DFT results

Within rev-vdW-DF2, NbWSe2S2 (#187) (2:2 superlattice) is found to have a volume of 19.8 Å³/atom.
Zn2SSe (I-42d) was studied in r²SCAN, where its volume equals 21.1 Å³/atom.
Within r²SCAN, Ni6PtMn (#123) (1:1 superlattice) (remark: doubtful) is found to have a volume of 11.6 Å³/atom.
Within GFN1-xTB (tight binding), InGaP2 (P-421m) (2 + 2 superlattice) is found to have a volume of 25.4 Å³/atom.
Within r²SCAN, Ni3Ir3ZrHf (#47) (2:2 superlattice) is found to have a volume of 14.2 Å³/atom.
Within MACE-MPA-0 (machine-learned potential), orthorhombic PtSi (Pnma) is found to have a volume of 15.2 Å³/atom. Experimentally, it has a volume of 14.95 Å³/atom (diffraction).
Within PBEsol, HfCo2Si2 (#139) is found to have a volume of 13.0 Å³/atom.
Au (Im-3m) was studied in sX-LDA, where its volume equals 17.4 Å³/atom. Measurements on Au (Fm-3m) find a volume of 16.88 Å³/atom (293 K, diffraction).
ordered Zr0.5Ti0.5Ir3 (#166) (2:2 superlattice) was studied in PBEsol, where its volume equals 14.7 Å³/atom.
WBC (#13) (2:2 superlattice) was studied in r²SCAN+SOC, where its volume equals 9.0 Å³/atom.
Within MACE-MPA-0 (machine-learned potential), CoOs3Sc2 (#166) is found to have a volume of 16.1 Å³/atom.
Cu3CoMg4 (#123) was studied in PBEsol, where its volume equals 14.7 Å³/atom.
Al2CuTi2 (#107) was studied in r²SCAN, where its volume equals 15.0 Å³/atom.
PbSnRh10 (#65) (1:1 superlattice) was studied in r²SCAN, where its volume equals 14.9 Å³/atom.
Within PET-OMAD-S (machine-learned potential), RuScHf (#47) (1:1 superlattice) is found to have a volume of 18.2 Å³/atom.
Within rMS-RPBEl, ZrTaC2 (R-3m) (2 + 2 superlattice) is found to have a volume of 12.0 Å³/atom.
Within PBEsol+SOC, InB2 (#191) is found to have a volume of 11.5 Å³/atom.
B2 CoGa (Pm-3m) was studied in LDA, where its volume equals 11.1 Å³/atom. In the lab, CoGa (Pm-3m) shows a volume of 11.92 Å³/atom (diffraction).
Within PBEsol, Ir2Si (#62) is found to have a volume of 13.4 Å³/atom.
NbHfMgC (#13) (2:2 superlattice) was studied in r²SCAN, where its volume equals 17.0 Å³/atom.
Cu2AuGaSe2S2 (Fmm2) (1 + 1 superlattice) was studied in MACE-MPA-0 (machine-learned potential), where its volume equals 21.4 Å³/atom.
CdTi2C (R-3m) was studied in LDA, where its volume equals 14.1 Å³/atom.
ordered Ru2Si0.5Ge0.5 (#14) (2:2 superlattice) was studied in MACE-MPA-0 (machine-learned potential), where its volume equals 13.6 Å³/atom.
Within PBEsol, ordered Mo0.5W0.5IrCo2 (#8) (2:2 superlattice) is found to have a volume of 12.4 Å³/atom.
WVB2 (#44) was studied in r²SCAN, where its volume equals 10.5 Å³/atom.
Within HSE06+D3, TiBrClI2 (Cmmm) (1 + 1 superlattice) is found to have a volume of 32.9 Å³/atom.
Within r²SCAN, NbB2 (#166) is found to have a volume of 9.9 Å³/atom.
GaAl2WTi2 (#12) was studied in PBEsol, where its volume equals 15.8 Å³/atom.
Within EAM (force field), Pd3Pt2Co2Fe (#129) (2:2 superlattice) is found to have a volume of 13.5 Å³/atom.
Within PET-OMat-S (machine-learned potential), CoTiGe (#62) is found to have a volume of 13.9 Å³/atom.
GaAgPd2 (#123) was studied in SevenNet-l3i5 (machine-learned potential), where its volume equals 15.9 Å³/atom.
Within PBEsol, Cd10AgCu (#123) (2:2 superlattice) is found to have a volume of 19.3 Å³/atom.